First-principles data

LiMn₃O₄ in P4̄m2 by DFT-r2SCAN -> volume 10 Å³ per atom
LiFeS₂ in R3 by DFT-r2SCAN -> volume 24 Å³ per atom
AuTeBr₈ in P1̄ by r2SCAN+D4 -> volume 34 Å³ per atom; vs experimental value: volume = 33.77 Å³/atom (diffraction)
Cs₂Cd₃Pb in P6₃/mmc by DFT-r2SCAN -> volume 36 Å³ per atom
As₂PoTe₂ in Pnma by r2SCAN+rVV10 -> volume 32 Å³ per atom
MgHfCo₄ in F4̄3m, no spin by DFT-PBE -> volume 13 Å³ per atom
CuMnBr₄ in P2/c by r2SCAN+U+rVV10 -> volume 24 Å³ per atom
RhSb₂ in Pnnm by DFT-PBE -> volume 23 Å³ per atom; vs experimental value: RhSb2 (P21/c): volume = 21.58 Å³/atom (diffraction)
3R-MoS₂ in R3m by vdW-DF3-opt2 -> volume 18 Å³ per atom; vs experimental value: volume = 17.73 Å³/atom (diffraction)
Ti2Rh6B in Fm-3m by DFT-PBEsol -> volume 13 Å³ per atom
HfCoH₆ in C2/m by DFT-r2SCAN -> volume 7 Å³ per atom
NaClO3 in P213 by DFT-PBE -> volume 15 Å³ per atom; vs experimental value: volume = 14.12 Å³/atom (diffraction)
CsAu in P6₃/mmc by DFT-r2SCAN -> volume 48 Å³ per atom; vs experimental value: CsAu (Pm-3m): volume = 38.71 Å³/atom (diffraction)
Ba₃WO₆ in R3̄ by DFT-HSE06 -> volume 17 Å³ per atom
CsCl-type TlF by DFT-HSE06 -> volume 20 Å³ per atom; vs experimental value: TlF (Pma2): volume = 21.63 Å³/atom (diffraction)
KLi(OCN)₂ in C2/m by DFT-r2SCAN -> volume 14 Å³ per atom